Q: What does RPBE give for Heusler Rh2MnSn?
A: The average volume per atom is 16 Å³/atom.
As measured, Rh2MnSn (Fm-3m) has a volume of 15.20 Å³/atom (diffraction).

Q: What does GGA-PBE give for Ni31Si12 [P321]?
A: The net magnetic moment μ is 0.0 μB per atom.

Q: What does PBEsol, Reuss's bound at 300 K, on the crystal relaxed again in that give for orthorhombic LaGaO3 [Pnma]?
A: The K0 is 164 GPa.
Experimentally, it has a bulk modulus of 172 GPa (isothermal equation of state from diffraction to 2.2 GPa).

Task: estimate the rVV10 result for rhombohedral CdCl2 [R-3m].
Answer: formation energy per atom -1.3 eV per atom
In experiments on it, the formation enthalpy is -93.6 kcal/mol (CdCl2 type, 298 K).

Task: estimate the optB88-vdW result for 211 MAX phase Cr2AlC (remark: in its own antiferromagnetic order).
Answer: net magnetic moment μ 0.0 μB per atom

Q: What does LAK give for trigonal EuCd2P2 [P-3m1]?
A: The lattice parameter a is 4.402 Å and the unit-cell edge length c is 7.247 Å.
When it is measured, a = 4.325, c = 7.177 Å (trigonal CaAl2Si2-type, 298 K, XRD).

Q: What does PBE+D3 give for monoclinic Ga2S3 [Cc] (remark: without LO-TO splitting)?
A: The maximum zone-center phonon frequency (no LO-TO splitting) is 391 cm-1.
In the lab, it shows a highest zone-centre phonon of 411 cm⁻¹ (powder, infrared spectroscopy).

Q: What does DFT-LDA give for magnetite (Fe3O4) [Fd-3m]?
A: The formation energy per atom is -1.4 eV per atom.
When Fe3O4 (Fd-3m) is measured, the formation enthalpy is -1118.4 kJ/mol (magnetite, 298.15 K).

Task: estimate the AM05 result for monoclinic Ga2O3.
Answer: lattice parameter a 12.319 Å, b lattice parameter 3.053 Å, unit-cell edge length c 5.820 Å and crystallographic angle β 103.75 °
Measurements on it find a = 4.982, c = 13.433 Å (298 K, on the paper's own axes).

Q: What does rev-vdW-DF2 give for monoclinic Ba2V2Te2O11 [P21/m]?
A: The average volume per atom is 16 Å³/atom.
Experiment gives it a volume of 16.18 Å³/atom (293 K, diffraction).

Q: What does revPBE+D3 give for cubic UO2 [Fm-3m]?
A: The calculated energy gap is 0.0 eV.
In the lab, it shows a band gap of 1.87 eV (approximate value).

Task: estimate the GGA-PBE result for phenakite (Be2SiO4).
Answer: optical permittivity ε_opt 2.88